First-principles data

* YNi3Fe4O12 (space group Im-3): r2SCAN (remark: the magnetic order is undecided) magnetic moment per atom 0.65 μ_B/atom
* Ag(BF4)F (space group I-4): r2SCAN magnetic moment per atom 0.00 μ_B/atom
* MgTiNb2S6 (space group R-3, #148): r2SCAN magnetic moment per atom 0.00 μ_B/atom
* TaNi8 (space group I4/mmm): r2SCAN magnetic moment per atom 0.28 μ_B/atom
* NaBa2OsO6 (space group Fm-3m): r2SCAN magnetic moment per atom 0.10 μ_B/atom; vs measured: saturation moment per atom 0.02 μB (magnetization)
* AgMn2GaSe4 (space group Pmn2_1, #31): r2SCAN+rVV10 magnetic moment per atom 0.00 μ_B/atom
* Ba3SrTa2O9 (space group P-3m1, #164): HSE06 magnetic moment per atom 0.00 μ_B/atom
* Li3CoF6 (space group C2/m, #12): r2SCAN+U (remark: the magnetic order is undecided) magnetic moment per atom 0.00 μ_B/atom
* tetragonal potassium hexachlorostannate: PBE magnetic moment per atom 0.00 μ_B/atom
* ordered AgTe0.5S1.5 (space group Cc, #9): r2SCAN magnetic moment per atom 0.00 μ_B/atom
* TlYSe2 (space group R-3m, #166): r2SCANh magnetic moment per atom 0.00 μ_B/atom
* ordered Ta0.4Nb0.6As0.4P0.6 (space group P6_3/mmc, #194): r2SCAN magnetic moment per atom 0.00 μ_B/atom
* KMgP (space group P2_13, #198): HSEsol magnetic moment per atom 0.00 μ_B/atom
* B7C10N3 (space group P-4m2, #115): r2SCAN magnetic moment per atom 0.00 μ_B/atom
* zinc sulfate (ZnSO4) (space group P-1, #2): r2SCAN magnetic moment per atom 0.00 μ_B/atom
* Sr3Mn2O6 (space group R-3m, #166): r2SCAN+U magnetic moment per atom 0.00 μ_B/atom